| Formula | Space group | Method | V/N [A^3/atom] | experiment |
|---|---|---|---|---|
| orthorhombic CaTi2O4 | Cmcm, no. 63 | GFN1-xTB (tight binding) | 7.5 | volume 10.87 Å³/atom (diffraction) |
| tetragonal Mn3Co4Ge | P4/mmm, no. 123 | PET-OMat-S (machine-learned potential) | 11.7 | - |